Calculated properties

Measurements on Si0.5Ge0.5 (alloy, amorphous) find an optical gap of 1.43 eV (film, hydrogenated a-Si,Ge:H, about 50 at.% Ge, magnetron sputtered, Tauc plot). Within PBE0@PBE, the (110) zinc-blende SiGe surface (9.9 Å thick hydrogen-passivated film) is found to have a computed E_g of 2.44 eV.
Within HSE06@PBE, SnSi11 in P1, no. 1 is found to have a computed E_g of 0.91 eV.
MgZnSe2 in R-3m, no. 166 was studied in r²SCAN, where its computed E_g equals 0.87 eV.
Experiment gives GaInO3 (β-Ga2O3 type, C2/m) a band gap of 3.3 eV (approximate). Within HSE06@PBE, GaInO3 in R-3, no. 148 is found to have a computed E_g of 3.33 eV.
Measurements on bulk MgF2 (P42/mnm) find a band gap of 12.4 eV (reflectance). the (100) rutile MgF2 surface (7.0 Å thick film) was studied in GGA-PBE, where its computed E_g equals 6.35 eV.
Within GGA-PBE, BiAsAl2O6 in Pm is found to have a computed E_g of 2.99 eV.
ZnCdIn4O8 in F-43m, no. 216 was studied in HSE06@PBE, where its computed E_g equals 2.39 eV.
the (110) IrCuAl2 surface in P4/mmm, no. 123 (12.6 Å thick film) was studied in GGA-PBE, where its computed E_g equals 0.00 eV.